DFT results

Q: What does DFT-LDA give for Pd<sub>2</sub>AgSn<sub>2</sub> [P-3m1, #164]?
A: The near-Fermi-level density of states (DOS, window half-width ≈ 0.2 eV) is 0.301 states/eV per atom.

Q: What does HSE06 hybrid DFT give for B4PAs2Sb [Pmm2] (+1% biaxial strain in the (100) plane)?
A: The computed lowest direct band-gap energy E<sub>dir</sub> is 1.363 eV.

Task: estimate the r²SCAN+D3(BJ) result for 1T-HfSe2 [P-3m1] (remark: without LO-TO splitting).
Answer: ω<sub>max</sub>(Γ) 223 1/cm

Q: What does PBEsol+SOC give for CaReF<sub>6</sub> [R-3, #148]?
A: The maximum atom-resolved spin moment is 2.359 Bohr magnetons and the largest absolute orbital contribution to an atom's magnetic moment is 0.157 Bohr magnetons.

Measurements on MgTe (phase not stated) at ambient pressure find a band gap of 3.49 eV.
Q: What does HSE06 hybrid DFT give for rock salt MgTe (external pressure of 1 GPa)?
A: The computed band gap E<sub>g</sub> is 1.1 eV.

Experiment gives LiO2Cl (P42/ncm) a volume of 14.35 Å³/atom (293 K, diffraction).
Q: What does PBEsol+D3 give for LiO<sub>2</sub>Cl [C2/c, #15]?
A: The average volume per atom is 11 Å3/atom.

Task: estimate the PET-MAD-S 1.6 (machine-learned potential) result for TiTaW<sub>2</sub>Mo<sub>4</sub> [R-3m, #166].
Answer: bulk modulus K 192 GPa

Task: estimate the HISS result for ordered BeTe<sub>0.75</sub>Se<sub>0.25</sub> [Amm2, #38] (under biaxial strain of +1% in the (010) plane).
Answer: lowest zone-center optical phonon frequency (negative if imaginary) 32.43 1/cm

Q: What does r2SCAN meta-GGA give for Cd2SnSiAs4 [I-42m] (+2.4% uniaxial strain along [100])?
A: The lowest zone-center optical phonon frequency (negative if imaginary) is 49.20 1/cm.

Q: What does evGW@r²SCAN give for H<sub>2</sub>HgNCl [Pmma, #51] (uniaxial [010] strain of +1%)?
A: The computed lowest direct band-gap energy E<sub>dir</sub> is 5.623 eV.

Task: estimate the AM05 result for SrCuO6I [P312] (+1.5% uniaxial strain along [1-100], other dimensions held).
Answer: net magnetic moment μ 0.0 Bohr magnetons per atom

Task: estimate the r²SCAN+SOC result for TiFe<sub>4</sub>Pd [F-43m, #216] (keeping the ZrFe<sub>4</sub>Pd lattice) (remark: doubtful).
Answer: net magnetic moment μ 1.6 Bohr magnetons per atom

Task: estimate the DFT (PBEsol) result for pyroxene-type BiGaO<sub>3</sub> (under biaxial strain of +1.5% in the (010) plane) (remark: without LO-TO splitting).
Answer: ω<sub>max</sub>(Γ) 698 1/cm

Q: What does HSE06 hybrid DFT give for YOs<sub>2</sub>GeAs [I4mm, #107]?
A: The near-Fermi-level density of states (DOS, window half-width ≈ 0.2 eV) is 0.290 states/eV per atom, the Voigt–Reuss–Hill shear modulus is 93.07 GPa, the aggregate Young's modulus Y (VRH) is 236.9 GPa, the C<sub>11</sub> is 317.5 GPa, the C<sub>12</sub> is 115.2 GPa and the C<sub>13</sub> is 104.8 GPa.

Task: estimate the revTPSS result for HfCuAl<sub>2</sub> [P4/mmm, #123].
Answer: E<sub>form</sub> -0.4 eV per atom

Task: estimate the MACE-MPA-0 (machine-learned potential) result for Pb<sub>3</sub>ZnSe<sub>3</sub>Te [R3m, #160] (keeping the Pb<sub>3</sub>CdSe<sub>3</sub>Te lattice) (remark: without LO-TO splitting).
Answer: ω<sub>max</sub>(Γ) 155 1/cm

Q: What does HISS give for Al<sub>3</sub>GaN<sub>2</sub>P<sub>2</sub> [Cmm2, #35]?
A: The average volume per atom is 15 Å3/atom.

Q: What does DFT (PBEsol) give for Ti<sub>6</sub>Zn<sub>2</sub>AlIn<sub>3</sub> [I4mm, #107]?
A: The aggregate compressional wave velocity V<sub>P</sub> is 5.484 km s⁻¹, the v<sub>t</sub> (polycrystal) is 3.044 km s⁻¹ and the θ<sub>D</sub>^el is 394.3 K.

Task: estimate the DFT (PBEsol) result for RbCdCl<sub>3</sub> [P6<sub>3</sub>/mmc, #194] (under biaxial strain of -1.5% in the (10-10) plane) (remark: without LO-TO splitting).
Answer: ω<sub>max</sub>(Γ) 261 1/cm

Task: estimate the optPBE-vdW result for CsCl-type CoGa.
Answer: near-Fermi-level density of states (DOS, window half-width ≈ 0.2 eV) 0.758 states/eV per atom and avg. Fermi velocity v<sub>F</sub> 2.547 10⁵ m/s

Task: estimate the SevenNet-0 (machine-learned potential) result for HfPdZn<sub>2</sub> [P4/mmm, #123].
Answer: Voigt–Reuss–Hill shear modulus 42.02 GPa, aggregate Young's modulus Y (VRH) 114.9 GPa, C<sub>11</sub> 188.2 GPa, C<sub>12</sub> 141.0 GPa, C<sub>13</sub> 114.4 GPa and C<sub>33</sub> 187.3 GPa

Task: estimate the MS1 result for ferroelectric LiTaO<sub>3</sub> (ε = +3% along [0001], all other strain components zero).
Answer: E<sub>strained</sub> − E<sub>unstrained</sub> 7.233 meV per atom and uniaxial tensile stress (negative in compression) 7.732 GPa

Task: estimate the DSH result for SrO<sub>2</sub> [Immm, #71].
Answer: computed band gap E<sub>g</sub> 6.8 eV

Q: What does DFT (PBEsol) give for GeTiO<sub>4</sub> [P2<sub>1</sub>/c, #14] (remark: without LO-TO splitting)?
A: The ω<sub>max</sub>(Γ) is 795 1/cm.

Task: estimate the TASK result for CaAu<sub>2</sub>GeS<sub>4</sub> [I222, #23].
Answer: directionally averaged hole effective mass (harmonic mean) 0.675 m_e

Q: What does DFT-LDA give for CaGa<sub>2</sub>Se<sub>2</sub>Te<sub>2</sub> [C2, #5]?
A: The computed band gap E<sub>g</sub> is 1.5 eV.

Task: estimate the DFT-LDA result for Y<sub>2</sub>CBr<sub>2</sub> [R-3m, #166] (shear strain of +1.2% between the [11-20] and [0001] directions) (remark: without LO-TO splitting).
Answer: ω<sub>max</sub>(Γ) 515 1/cm

Task: estimate the r2SCAN meta-GGA result for Hf<sub>3</sub>BN<sub>2</sub> [Immm, #71] (under biaxial strain of -2.25% in the (001) plane) (remark: without LO-TO splitting).
Answer: ω<sub>max</sub>(Γ) 709 1/cm

When MoF5 (monoclinic, C2/m) is measured, the formation enthalpy is -1387.4 kJ/mol (298 K).
Task: estimate the DFT-LDA result for MoF<sub>5</sub> [C2/c, #15].
Answer: E<sub>form</sub> -2.7 eV per atom

Task: estimate the r2SCAN meta-GGA result for double perovskite Ba<sub>2</sub>InSbO<sub>6</sub>.
Answer: E<sub>form</sub> -2.4 eV per atom

Q: What does DFT (PBEsol) give for Ba<sub>2</sub>SrTeO<sub>6</sub> [R-3, #148]?
A: The computed lowest direct band-gap energy E<sub>dir</sub> is 3.587 eV.

Q: What does r²SCAN+rVV10 give for Ag<sub>3</sub>VSSe<sub>3</sub> [R3m, #160]?
A: The E<sub>form</sub> is -0.4 eV per atom.